Q: What does PBEsol+D3(BJ)+SOC give for In2SeS (P63mc) (remark: doubtful: it includes the strain energy of another functional's geometry)?
A: The ΔH$_{f}$ is -0.49 eV/atom.

Task: estimate the GGA-PBEsol result for bismuth-site lead (Pb$_{Bi}$) in a sheet of BiSbSTe$_{2}$ (sublattice concentration 1/4).
Answer: work function Φ 5.30 eV

Task: estimate the r²SCAN result for a neutral vacancy on the yttrium sublattice (V$_{Y}$) in HgY (Pm$\bar{3}$m, No. 221) (32-atom supercell).
Answer: near-Fermi-level density of states (DOS, window half-width ≈ 0.4 eV) 0.757 states/eV per atom

Q: What does GGA-PBEsol give for Ta2TiC3 (Immm)?
A: The D$_{calc}$ is 11.60 g cm⁻³, the mean NN distance is 2.187 angstrom, the unit cell dimension a is 3.113 angstrom, the lattice constant b is 4.396 angstrom, the unit-cell parameter c is 9.329 angstrom and the average distance between Ta and its 6 nearest neighbours is 2.205 angstrom.

Q: What does GGA-PBEsol give for ordered Ga$_{0.5}$Sc$_{0.5}$N (11$\bar{2}$0) (R3m, No. 160) (8.3 Å thick film)?
A: The surface energy is 1.48 J/m².

Q: What does GGA-PBEsol give for a slab cut parallel to the (100) plane of PtMo (~9 Å thick ({0001} of the parent hexagonal lattice))?
A: The near-Fermi-level density of states (DOS, window half-width ≈ 0.2 eV) is 0.951 states/eV per atom.

Q: What does DFT-LDA give for Al$_{2}$InScO$_{6}$ (R3, No. 146)?
A: The ΔH$_{mix}$ relative to InAlO$_{3}$ (R32) and ScAlO$_{3}$ (R32) is -0.319 meV per atom.

Task: estimate the GGA-PBEsol result for CaCo2As2 (I4/mmm).
Answer: near-Fermi-level density of states (DOS, window half-width ≈ 0.4 eV) 0.650 states/eV per atom, spin polarization near the Fermi level 8.62 % and largest atomic spin magnetic moment 0.597 Bohr magnetons
Experimentally, CaCo2As2 (I4/mmm) has an ordered moment of 0.37 μB (for Co, 10 K, saturation magnetisation).

Q: What does rev-vdW-DF2 give for sulfur-site iodine (I$_{S}$) (next to 3 Ta) in WTaS$_{4}$ (P$\bar{6}$m2, No. 187) (sublattice concentration 1/16)?
A: The unit cell dimension a is 3.264 angstrom, the unit-cell parameter c is 12.64 angstrom, the ⟨d⟩ from the doped site to its 3 NNs is 2.835 angstrom and the ΔV/V (per-atom volumes) is 3.828 %.

Task: estimate the DFT-LDA result for diamond cubic Sn.
Answer: volume per atom 33.0 Å3/atom
As measured, Sn (Fd-3m) has a volume of 34.19 Å³/atom (diffraction).

Q: What does GGA-PBE give for ZrSiC2 (P3m1)?
A: The unit cell dimension a is 3.342 angstrom and the unit-cell parameter c is 11.13 angstrom.

Q: What does PET-OMAD-S (machine-learned potential) give for the (11-20) surface of SrLi4CTe (R3m) (8.5 Å film) (remark: doubtful: the cells may differ in a second way, such as a distortion that only some of them made, so their differences needn't come from the stated change)?
A: The surface energy is 0.30 J/m².

Q: What does DFT-LDA give for ordered In$_{0.25}$Ga$_{0.75}$Te (I422, No. 97)?
A: The ΔH$_{f}$ is -0.24 eV/atom.

Task: estimate the PBE+D3(BJ) result for selenium-site arsenic (As$_{Se}$) (site 2 of 2) in In$_{4}$TeSe$_{2}$S (P3m1, No. 156) (dopant: As, 12.5%) (remark: doubtful: the moment doesn't fit the electron count, so bands are partly filled on this k-mesh).
Answer: net spin magnetic moment per cell 0.677 Bohr magnetons and largest atomic spin magnetic moment 0.052 Bohr magnetons

Q: What does r²SCAN give for Mg substituting for Sb (site 2 of 3) in a sheet of BiSb3S3Te3 (1 in 6)?
A: The unit cell dimension a is 4.145 angstrom, the lattice constant b is 7.177 angstrom, the thickness between the outermost atoms is 6.969 angstrom, the ⟨d⟩ from the doped site to its 6 NNs is 2.800 angstrom and the per-atom area change ΔA/A$_{0}$ is -0.465 %.

Task: estimate the PBE+D3(BJ) result for a neutral tellurium-on-sulfur antisite defect (Te$_{S}$) in Hf$_{2}$SSe$_{2}$Te (P3m1, No. 156) (+1.2% biaxial strain in the (0001) plane of the ordered structure, 24-atom supercell).
Answer: average outward displacement of the defect's nearest neighbors 0.093 angstrom and displacement d$_{max}$ of the most displaced host atom 0.107 angstrom